Computed values

Cl3 Re1 (space group R3̄m)
functional: B3LYP
remark: it relaxed far from the starting structure
a-axis lattice constant: 10.490 Å
cell length c: 35.943 Å
observed: a = 10.33, c = 20.36 Å (diffraction)

body-centered cubic Mo
functional: GGA-PBEsol
a-axis lattice constant: 3.130 Å
observed: a = 3.15 Å

Gd1 Rh2 Si2 (space group I4/mmm)
functional: r²SCAN+D4
a-axis lattice constant: 4.036 Å
cell length c: 9.982 Å
observed: a = 4.042, c = 9.986 Å (ThCr2Si2-type tetragonal, powder X-ray diffraction)

K1 P3 Si2 (space group C2/c)
functional: BEEF-vdW
a-axis lattice constant: 10.230 Å
lattice parameter b: 10.229 Å
cell length c: 21.344 Å
angle between the a and c axes: 96.88 deg

ZrSnS3 (space group Pnma)
functional: r²SCAN+D4
a-axis lattice constant: 9.360 Å
lattice parameter b: 3.733 Å
cell length c: 13.905 Å
observed: a = 9.188, b = 3.717, c = 13.839 Å (diffraction, on the paper's own axes)

perovskite TbScO₃
functional: r²SCAN+D3
a-axis lattice constant: 5.714 Å
lattice parameter b: 7.882 Å
cell length c: 5.419 Å
observed: a = 5.729, b = 7.917, c = 5.465 Å (diffraction, on the paper's own axes)

Cs2 Hg6 S7 (space group P4₂nm)
functional: r²SCAN
a-axis lattice constant: 14.145 Å
cell length c: 4.210 Å
observed: a = 13.958, c = 4.159 Å (tetragonal)

Ga1 Pd1 (space group P2₁3)
functional: optB88-vdW
a-axis lattice constant: 4.968 Å
observed: a = 4.897 Å (295 K, Guinier powder X-ray diffraction)